According to r2SCAN meta-GGA, the manganese zirconium oxide MnZrO3 (space group R3c) (+1.5% (0001) biaxial strain, out-of-plane dimension fixed) has a largest spin moment on one atom of 4.491 μB, an energy relative to the unstrained cell of 6.881 meV/atom and a mean in-plane stress, positive in tension of 6.122 GPa. According to r2SCAN meta-GGA, Rb3FeO4 (space group I4/mmm) has a largest spin moment on one atom of 3.061 μB. At the DFT-LDA level, C30H16N9 (space group P-1) (at 1 GPa) shows a largest spin moment on one atom of 0.000 μB. According to HSE06 hybrid DFT, Pb4Fe3O8Br (space group P4/mmm) (at a pressure of 3 GPa) has a largest spin moment on one atom of 4.280 μB. In experiments on Pb4Fe3O8Br (P4/mmm) at ambient pressure, the ordered moment is 4.01 μB (for Fe, 10 K, neutron powder diffraction).